When MnTe2 (Pa-3) is measured, the formation enthalpy is -125.6 kJ/mol, or -0.4339 eV/atom. With r2SCAN+rVV10, we obtain for MnTe₂ [P6₃mc, hexagonal] a formation energy of -0.41 eV atom⁻¹.
Calculations on FeIr₃Nb₂ [Cmmm, orthorhombic] with r2SCAN yield a formation energy of -0.49 eV atom⁻¹.
Calculations on Au₂BiSn [R3̄m, rhombohedral] with rMS-RPBEl (remark: doubtful: it includes the strain energy of another functional's geometry) yield a formation energy of -0.10 eV atom⁻¹.
Calculations on GeO₂Zn [P4mm, tetragonal] with LAK (remark: doubtful: it includes the strain energy of another functional's geometry) yield a formation energy of -1.21 eV atom⁻¹.
Calculations on HLaO [R3̄m, rhombohedral] with PBEsol yield a formation energy of -2.28 eV atom⁻¹.
Calculations on MoNO₂Sr [P4/mmm, tetragonal] with RPA@r2SCAN yield a formation energy of -1.92 eV atom⁻¹.
Calculations on ZnIn4P4S [R3m] with r2SCAN yield a formation energy of -0.46 eV atom⁻¹.
With PBEsol, we obtain for ordered PbGe₂Se₀.₅Te₂.₅ [C2/m, monoclinic] a formation energy of -0.19 eV atom⁻¹.
Calculations on Ag3Rh3Cu6Al4 [Cm] with HSE06 (remark: doubtful: it includes the strain energy of another functional's geometry) yield a formation energy of -0.34 eV atom⁻¹.
As measured, TiSb (P63/mmc) has a formation enthalpy of -127 kJ/mol, or -0.656 eV per atom (give or take 0.025, at 298 K, by direct synthesis calorimetry). With HSE06, we obtain for TiSb [P213] a formation energy of -0.57 eV atom⁻¹.
With HSE06, we obtain for IrMoRu₅W [P1, triclinic] (remark: doubtful: it includes the strain energy of another functional's geometry) a formation energy of -0.18 eV atom⁻¹.
With r2SCAN, we obtain for GdNaS2 [R-3m] a formation energy of -2.11 eV atom⁻¹.
Calculations on ScBi3Sb2Se9 [P3m1] with MACE-MPA-0+D3(BJ) (machine-learned potential) yield a formation energy of -0.60 eV atom⁻¹.
With HSE06, we obtain for AlGa₂LuNi₄ [R3̄m, rhombohedral] a formation energy of -0.54 eV atom⁻¹.
Calculations on OSSb [I4/mmm, tetragonal] with PBEsol yield a formation energy of -0.80 eV atom⁻¹.
With TM, we obtain for CaLi2Ga [Fm-3m] a formation energy of -0.21 eV atom⁻¹.
Calculations on MnPd2In [I4/mmm] with LDA yield a formation energy of -0.27 eV atom⁻¹.
With PBEsol, we obtain for CaCu3Si2 [P63/mmc] a formation energy of -0.28 eV atom⁻¹.
With r2SCAN, we obtain for Rh3Zn2 [R-3m] a formation energy of -0.09 eV atom⁻¹.
With LDA, we obtain for MgHgGe2P4 [I-4] (remark: doubtful: it includes the strain energy of another functional's geometry) a formation energy of -0.16 eV atom⁻¹.
With MACE-MPA-0 (machine-learned potential), we obtain for FeTa₅ [Cmmm, orthorhombic] a formation energy of -0.02 eV atom⁻¹.
Calculations on CCl3F3Si [C2/m] with r2SCAN+D3(BJ) yield a formation energy of -1.59 eV atom⁻¹.
Calculations on UCo4Sn [F-43m] with MACE-MPA-0 (machine-learned potential) yield a formation energy of -0.10 eV atom⁻¹.
With MACE-MPA-0 (machine-learned potential), we obtain for Br₂Cl₂CsY [R3m, rhombohedral] a formation energy of -2.09 eV atom⁻¹.